Computed values

* TiSnPtSe₆ (Cm, no. 8): PBE+D3(BJ) volume 22.2 Å³/atom
* Pd₈Ge₃Si (Pmm2, no. 25), at 8 GPa: GGA-PBEsol volume 13.9 Å³/atom
* HfZr₃O₈ (C222, no. 21), +2.25% biaxial strain in the (001) plane: GGA-PBE volume 14.7 Å³/atom
* rutile-type MoO₂: GGA-PBEsol volume 10.8 Å³/atom; vs lab value: volume = 11.02 Å³/atom (diffraction)
* Ru (Im-3m): PET-OMat-S (machine-learned potential) volume 14.3 Å³/atom; vs lab value: Ru (P63/mmc): volume = 13.55 Å³/atom (diffraction)
* orthorhombic tridymite (SiO₂) (C222₁, no. 20): MACE-MPA-0 (machine-learned potential) volume 15.8 Å³/atom; vs lab value: volume = 15.08 Å³/atom (diffraction)
* Ga5AlP6 (P3m1), -0.5% biaxial strain in the (0001) plane: GFN1-xTB (tight binding) volume 22.2 Å³/atom
* Bi₅SbSe₃Te₃ (P3m1, no. 156): GFN1-xTB (tight binding) volume 27.9 Å³/atom